HISS run on Mg3Ga (space group P-6m2), (11-20) surface, 4.8 Å film (remark: doubtful: it includes the strain energy of another functional's geometry) finished: γ_surf = 0.72 J/m²
MS-B86bl run on AuPb₃ (space group #121), (101) slab, 8.0 Å film (remark: doubtful) finished: density of states within about 0.2 eV of the Fermi energy = 0.431 states/eV per atom
DFT-HSE06 run on RhPd6Pt2 (space group Immm) finished: density of states within about 0.4 eV of the Fermi energy = 1.175 states/eV per atom, alloy formation enthalpy from the I4/mmm parent compounds RhPt₈ and RhPd₈ = -8.352 meV per atom
r2SCAN+rVV10 run on Sr₂SnO₄ (space group #138) finished: calculated widest DOS gap near the Fermi level E_F = 3.665 eV, calculated occupied-unoccupied gap = 3.665 eV [measured: Sr2SnO4 (Cmce): optical gap 4.6 eV (roughly, at an unstated temperature, by optical absorption)]